Simulation summary

At the r2SCAN level, HfZr2Ta2O11 in Pnna shows a shear modulus G of 69 GPa and a modulus of elasticity in tension of 180 GPa.
At the r²SCAN+U level, Ba4Ni3O9 in P321 shows an atomic volume of 14 A^3/atom.
At the r2SCAN level, ZrN in R-3m shows a formation enthalpy of -1.9 eV per atom. Experiment gives ZrN (Fm-3m) a formation enthalpy of -365.3 kJ/mol (298 K, NIST-JANAF thermochemical tables).
According to HSE06, BiGeAsO6 in P312 has a computed band gap of 4.0 eV.
At the r²SCAN+U level, Ca2W3O8 in Cm shows a four-phonon contribution to the total scattering rate of heat-carrying phonons at 300 K (BTE, r2SCAN+U) of 2.6 %.
According to r2SCAN, Cr2AlGe3(110) in C2 has a surface energy per unit area of 1.0 J/m².
According to r2SCAN, Li2Mn3Co3NiGe3 in Imm2 has a shear modulus G of 75 GPa and a modulus of elasticity in tension of 189 GPa.
At the r²SCAN+U level, Ni2Pd3O8 in R-3m shows a density ρ of 6.15 g/cm³ and a signed distance to the hull of all other phases (positive above) of 26 meV/atom.
At the r2SCAN level, Mg2BeN2 in R-3m shows a bulk elastic modulus of 109 GPa.
According to Meep, on r²SCAN+U with the gap of HSE06, Cu2Pd3O8 in C2/m (gap: HSE06) has a mask ΔBF between two pitches of 7.6 nm and a contrast for dense lines and spaces on the mask of 94.4 %.
According to r2SCAN, CsAlS2 in C2/c has a density ρ of 3.28 g/cm³, a signed distance to the hull of all other phases (positive above) of 15 meV/atom and a cohesive energy (E_coh) of 4.09 eV per atom.
According to r2SCAN, MgBe3Al4B4 in P-43m (no spin) has a bulk elastic modulus of 132 GPa.